According to r2SCANh, perovskite Na2TiTeO6 has a calculated band-gap energy of 3.50 eV.
At the r2SCAN+U level, Cs2NiF6 [Fm-3m] shows a net spin moment of 0.00 Bohr magnetons per atom.
According to r²SCAN, O1 Tl2 [R-3m] has a net spin moment of 0.00 Bohr magnetons per atom.
At the r2SCAN+rVV10 level, Br3 Cs1 Mo1 [P-6m2] shows a density of 5.11 g/cm³, an energy relative to competing phases of 234 meV/atom and a crystal binding energy relative to isolated atoms of 3.32 eV per atom.
According to r²SCAN, Lu13Ni6 [Im-3] has a net spin moment of 0.10 Bohr magnetons per atom.
At the GGA-PBE level, Hf4 Os7 Si6 [Im-3m] shows a net spin moment of 0.00 Bohr magnetons per atom.
According to r2SCAN+D4, Br1 I4 Ta1 [Cc] has an atomic volume of 43.0 Å^3/atom.
At the GGA-PBE level, Mo2 Nb1 Rb1 S3 [P21/m] shows a net spin moment of 0.00 Bohr magnetons per atom.
At the r2SCAN+rVV10 level, Ca1 Mg1 Si1 [Pnma] shows a formation energy from the elements of -0.51 eV per atom.
At the spin-polarised G0W0@r2SCAN (with PBE+U's spin-orbit coupling added) level, ilmenite CoMnO3 (start: r²SCAN) shows a r2SCAN+G0W0 band gap with SOC of 1.17 eV, a conduction band edge spin splitting (r2SCAN+G0W0 with SOC) of 0.33 eV and an energy of the lowest unoccupied d level above the conduction band minimum (G0W0 on r2SCAN, with SOC) of 0.00 eV.
At the r²SCAN level, Sr2YAgSe4 [C2/m] shows an atomic volume of 27.4 Å^3/atom.
At the r²SCAN level, Bi2 F1 Gd1 O4 [R-3m] shows a formation energy from the elements of -2.33 eV per atom.
At the r2SCAN+rVV10 level, Na1 Ni3 O6 [Cm] shows a B0 of 78 GPa.
At the r²SCAN level, antifluorite K2O [Fm-3m] shows a calculated minimum direct band gap of 2.76 eV.
According to r²SCAN, Cu1 K1 Se1 [P63/mmc] has an atomic volume of 24.1 Å^3/atom. As measured, it has a volume of 24.06 Å³/atom (diffraction).
According to HSEsol, As3 Cd3 Cs1 K2 [P-62m] has a calculated minimum direct band gap of 0.48 eV, a density of 4.56 g/cm³ and an energy relative to competing phases of 58 meV/atom.